Simulation summary

formula & space group & case & theory & result & measured \\
\hline
tetragonal Ni₂HfSi₂ & I4/mmm, tetragonal & - & GGA-PBE & lattice constant a 3.753 Å; lattice constant c 9.690 Å; density 8.566 g/cm³; mean distance to the nearest neighbour 2.391 Å & - \\
monoclinic MnCoP₂O₈ & P2₁/m, monoclinic & - & PBE+U & lattice constant a 4.861 Å; lattice constant b 5.978 Å; lattice constant c 9.752 Å; β of the conventional cell 90.40 ° & - \\
tetragonal CrCaF₄ & I4/mcm, tetragonal & without spin polarization & GGA-PBEsol & lattice constant a 5.431 Å; lattice constant c 10.15 Å; density 3.727 g/cm³; mean distance to the nearest neighbour 1.997 Å & CrCaF4 (KBrF4 type, I4/mcm): a = 5.45, c = 10.62 Å \\
hexagonal ReTiS₄ & P6̄m2, hexagonal & - & rev-vdW-DF2 & lattice constant a 3.284 Å; lattice constant c 11.74 Å; density 5.487 g/cm³; mean distance to the nearest neighbour 2.415 Å & - \\
rhombohedral Al₂GaInP₄ & R3m, rhombohedral & under biaxial strain of -2% in the (0001) plane & GGA-PBEsol & lattice constant a 3.853 Å; lattice constant c 39.05 Å; density 3.596 g/cm³; mean distance to the nearest neighbour 2.369 Å; shortest distance from Al to its first shell of neighbours 2.348 Å; longest distance from Al to its first shell of neighbours 2.364 Å & - \\
cubic ScLiNa₂Cl₆ & Fm3̄m, cubic & - & r²SCAN & lattice constant a 9.878 Å; density 2.140 g/cm³; mean distance to the nearest neighbour 2.671 Å & - \\
tetragonal NbBiLi₂O₆ & P4/m, tetragonal & P = 16 GPa & r²SCAN & lattice constant a 5.296 Å; lattice constant c 3.912 Å; density 6.230 g/cm³; mean distance to the nearest neighbour 2.017 Å; shortest distance from Li to its first shell of neighbours 2.308 Å; longest distance from Li to its first shell of neighbours 2.308 Å & - \\
KNaTa2S6 & P4/mmm & at 8 GPa & GGA-PBEsol & lattice constant a 4.676 Å; lattice constant c 9.348 Å; density 5.007 g/cm³; mean distance to the nearest neighbour 2.528 Å; shortest distance from Ta to its first shell of neighbours 2.330 Å; longest distance from Ta to its first shell of neighbours 2.344 Å & - \\
monoclinic HfO2 & P21/c & - & GGA-PBE & lattice constant a 5.161 Å; lattice constant b 5.212 Å; lattice constant c 5.352 Å; density 9.850 g/cm³; mean distance to the nearest neighbour 2.087 Å; β of the conventional cell 99.66 ° & a = 5.116, b = 5.172, c = 5.295 Å (on the paper's own axes), density 10.3 g/cm³ (monoclinic, powder) \\
tetragonal ZnCdMg₂Se₄ & P4/mmm, tetragonal & - & r²SCAN & lattice constant a 5.502 Å; lattice constant c 5.510 Å; density 5.399 g/cm³; mean distance to the nearest neighbour 2.751 Å; shortest distance from Se to its first shell of neighbours 2.751 Å; longest distance from Se to its first shell of neighbours 2.755 Å & - \\
tetragonal SnTiBa₂O₆ & P4/mmm, tetragonal & under biaxial strain of -0.75% in the (001) plane & GGA-PBE & lattice constant a 5.759 Å; lattice constant c 4.148 Å; density 6.484 g/cm³; mean distance to the nearest neighbour 2.188 Å; shortest distance from Sn to its first shell of neighbours 2.074 Å; longest distance from Sn to its first shell of neighbours 2.093 Å & - \\
orthorhombic AlB₇N₈ & Fmm2, orthorhombic & P = 1 GPa & r²SCAN+D3(BJ) & lattice constant a 5.167 Å; lattice constant b 12.61 Å; lattice constant c 8.950 Å; density 2.446 g/cm³; mean distance to the nearest neighbour 1.470 Å; shortest distance from Al to its first shell of neighbours 1.649 Å & - \\